DFT results

WC run on PdAgZnIn(110) slab (F-43m), 9.0 Å thick film (remark: doubtful: it includes the strain energy of another functional's geometry) finished: E_surf = 0.9 J m⁻²
r2SCAN+SOC run on Y5SbBi4(100) slab (Immm), 8.8 Å thick film (remark: doubtful: it includes the strain energy of another functional's geometry) finished: E_surf = 1.0 J m⁻²
GGA-PBEsol run on SmNbO4 (C2/c), (110) surface, 9.7 Å film finished: magnetic moment = 0.8 μ_B/atom
r²SCAN run on Sc3FeC4(100) slab (Immm), 5.0 Å thick film finished: workfunction = 3.7 eV
PET-OMAD-S (machine-learned potential) run on HfTiS2Se2 (P2/m), neutral Se vacancy, 24-atom cell, from the pure elements (remark: doubtful: it includes the strain energy of another functional's geometry) finished: E_form = 2.2 eV
GGA-PBEsol run on Sc3CoZn2 (P4/mmm) finished: volume = 17 Å³ per atom
r²SCAN run on SrMg2Ti2O7 (Imm2), neutral Sr(i) defect, vs. pure elements, 24 atoms/cell (remark: doubtful) finished: E_form = 4.2 eV
DFT-LDA run on copper germanium sulfide (Imm2), Sb(S) defect (next to 3 Cu and 1 Ge), substitution level 1/15 (remark: doubtful: it includes the strain energy of another functional's geometry) finished: substitutional energy = 2.0 eV
r²SCAN run on Pt3Ag (I4/mmm), Pb(Ag) defect, doped with 11.1% lead finished: density of states N(E) averaged over approximately EF ± 0.4 eV = 1.037 states/eV per atom
r2SCAN+SOC run on Ti2Pt2SSe7 (P3m1), Sb substituting for Se (site 6 of 7), 1 in 21 (remark: doubtful: it includes the strain energy of another functional's geometry) finished: substitutional energy = 1.9 eV
r²SCAN run on LaRhAl2, (001) film, about 11 Å thick (on the ordered crystal's own axes), with Sn for the outermost Al finished: computed band-gap energy = 0.0 eV
HSE run on copper zinc silicon selenide (Pmn21), Ga(Si) defect, substitution level 1/4 finished: computed maximum gap around the Fermi energy = 1.614 eV, computed ε(lowest unoccupied) − ε(highest occupied) = 0.000 eV; vs measured: Cu2ZnSiSe4 (Pmn21): band gap = 2.35 eV (roughly, a direct gap, at room temperature, by electrolyte electroreflectance, on a single crystal)
HSE run on CdHg2Zn2Te5(100) slab (C2), 20.0 Å thick film finished: avg. NN distance rNN = 2.667 Å, distance between the top and bottom atomic planes of the slab = 20.14 Å, min. internuclear distance = 2.459 Å
GGA-PBEsol run on beta-diniobium carbide, Cr(Nb) defect, substitution level 1/18 finished: density of states N(E) averaged over approximately EF ± 0.4 eV = 0.486 states/eV per atom
r²SCAN run on Pt2S2SeTe (P21/m), Br(S) defect (site 1 of 2), substitution level 1/8 (remark: doubtful: it includes the strain energy of another functional's geometry) finished: substitutional energy = 0.6 eV
GGA-PBEsol run on CaMnF6 (P312), La substituting for Ca, 1 in 6 finished: substitutional energy = -1.3 eV
r²SCAN run on Ga2Al10SiAs5Sb6 (Cm), dopants on mutually distant sites (remark: doubtful: the reference from which the result counts may be unsound) finished: energy change ΔE on forming the pair from isolated defects = 0.146 eV
MACE-MPA-0 (machine-learned potential) run on Cu3AuAg6 (C2) finished: volume = 16 Å³ per atom
MACE-MPA-0 (machine-learned potential) run on BeCu2SiTe4 (I-42m), Sb(Te) defect, substitution level 1/16 finished: substitutional energy = 0.8 eV
AM05+SOC run on clinopyroxene magnesium metagermanate, B(Ge) defect, doped with 25% boron finished: net spin magnetisation per cell = 1 μB, maximum local spin moment = 0.570 μB, maximum absolute site-resolved orbital moment m_orb = 0.006 μB
HISS run on Hf3PtSe8 (C2/m) finished: computed band-gap energy = 1.3 eV
HSE run on PtPd3P (C2/m) (remark: doubtful: it includes the strain energy of another functional's geometry) finished: formation energy per atom = -0.5 eV/atom
HSE run on HgSnSe (P3m1) finished: lattice constant a = 4.257 Å, c-axis length = 5.714 Å, density = 7.376 g/cm^3, avg. NN distance rNN = 2.944 Å, min. internuclear distance = 2.812 Å
HSE run on La3IrPt2 (C2/m), Ni(Pt) defect (site 1 of 2), substitution level 1/12 finished: density of states N(E) averaged over approximately EF ± 0.4 eV = 0.485 states/eV per atom
r²SCAN run on Ti3TaC2As2 (P3m1), N(C) defect (next to 6 Ti), substitution level 1/8 finished: lattice constant a = 3.246 Å, c-axis length = 11.81 Å, average nearest-neighbor distance at the 6-coordinate dopant site = 2.181 Å, ΔV/V (per-atom volumes) = -0.396 %
HSE run on Nb2In (I4/mmm), neutral In-on-Nb antisite, 27-atom cell, Nb-rich (remark: doubtful: it includes the strain energy of another functional's geometry) finished: E_form = 0.6 eV
HSE run on GeSiCSn (I212121) finished: lattice constant a = 5.159 Å, unit-cell parameter b = 5.348 Å, c-axis length = 10.32 Å
HSE run on Y4RuIr2 (R-3m), neutral Y-on-Ir antisite, 28-atom cell, from the pure elements (remark: doubtful: it includes the strain energy of another functional's geometry) finished: E_form = 4.2 eV
r²SCAN run on Hf2NbCN2 (I4mm), (110) surface, 9.0 Å film finished: computed band-gap energy = 0.0 eV
HSE run on monoclinic gallium(III) sulfide, Na(Ga) defect (site 1 of 2), doped with 6.25% sodium finished: computed maximum gap around the Fermi energy = 1.986 eV, computed ε(lowest unoccupied) − ε(highest occupied) = 1.986 eV; vs measured: undoped Ga2S3 (Cc): band gap = 3.2 eV
r²SCAN run on LiNbO3-type magnesium titanate, Cr(Ti) defect, substitution level 1/8 finished: net spin magnetisation per cell = 2 μB
TASK run on SrTa4O11 (P6322), Y(Ta) defect (site 1 of 2), substitution level 1/8 finished: net spin magnetisation per cell = 2.022 μB, maximum local spin moment = 0.600 μB